Task: estimate the GGA-PBEsol result for Ag4 C1 S1 Sr1 in P-6m2, hexagonal.
Answer: V/N 20.3 Å^3/atom

Task: estimate the r²SCAN result for Hf1 O6 Sn2 in I4/mmm, tetragonal (remark: doubtful: it includes the strain energy of another functional's geometry).
Answer: E_f -2.35 eV per atom

Task: estimate the PET-OMat-S (machine-learned potential) result for Co4 Fe5 Ni1 in Cmmm, orthorhombic (+1.6% equibiaxial strain in (001)).
Answer: V/N 11.5 Å^3/atom

Q: What does LAK give for Ba2ScTaO6 in Pmm2 (-1% biaxial strain in the (010) plane)?
A: The calculated bandgap is 1.67 eV.
Experiment gives unstrained Ba2ScTaO6 (Fm-3m) a band gap of 4.66 eV (powder, diffuse reflectance).

Task: estimate the GGA-PBEsol result for rock-salt PbTe in Fm-3m (remark: without LO-TO splitting).
Answer: highest Γ-point phonon frequency 43 1/cm
Measurements on it find a highest zone-centre phonon of 31.7 cm⁻¹ (a transverse optical mode, at 300 K).

Q: What does r2SCAN+D3(BJ) give for Pt2 S3 Se3 Sn1 in P3m1, trigonal (under uniaxial strain of +1.5% in the [11-20] direction, other dimensions fixed)?
A: The average nearest-neighbor distance ⟨d_NN⟩ is 2.509 angstrom, the shortest Sn nearest-neighbour distance is 2.665 angstrom and the longest Sn bond length in the first coordination shell is 2.683 angstrom.

Task: estimate the HSE06@PBE result for ordered Si0.5Ge0.5 in P-6m2, hexagonal (-1.5% equibiaxial strain in (10-10)).
Answer: calculated bandgap 0.68 eV
Measurements on Si0.5Ge0.5 (alloy, amorphous) find an optical gap of 1.43 eV (film, hydrogenated a-Si,Ge:H, about 50 at.% Ge, magnetron sputtered, Tauc plot).

Task: estimate the r²SCAN result for Cr1 Cu1 Ga1 Ru1 in P4mm, tetragonal (external pressure of 12 GPa).
Answer: calculated bandgap 0.00 eV

Task: estimate the GGA-PBEsol result for N3 Ti2 Zr1 in I4/mmm, tetragonal.
Answer: V/N 10.3 Å^3/atom

Task: estimate the PET-OMAD-S (machine-learned potential) result for δ′-NbN in P63/mmc (at 10 GPa).
Answer: V/N 10.1 Å^3/atom
In the lab, NbN (P63/mmc) at ambient pressure shows a volume of 10.55 Å³/atom (diffraction).

Q: What does r²SCAN give for Ge1 Pt1 Ta1 in P4/nmm, tetragonal?
A: The N(E) within ~0.2 eV of E_F is 0.640 states/eV per atom.

Task: estimate the SevenNet-0 (machine-learned potential) result for Al3 As3 Zr10 in P-62m, hexagonal (remark: without LO-TO splitting).
Answer: highest Γ-point phonon frequency 298 1/cm